Calculated properties

formula  space group  case  theory  computed widest gap near the Fermi level [eV]  computed gap between filled and empty levels [eV]  expt.
CuAlBr4  P-42c  Ge_Al defect, 1 out of 4  DFT-HSE06  2.739  0.000  undoped CuAlBr4 (P-42c): optical gap 4.39 eV (powder, diffuse reflectance onset)
Hg8STe7  Fmm2  neutral Hg interstitial, 32-atom cell  DFT-HSE06  0.491  0.491  -
LiScPtGe  F-43m  Ga substituting for Ge, 1 in 8  DFT-PBEsol  1.100  0.000  -
GeSi5  Cc  -  MS0  1.198  1.198  -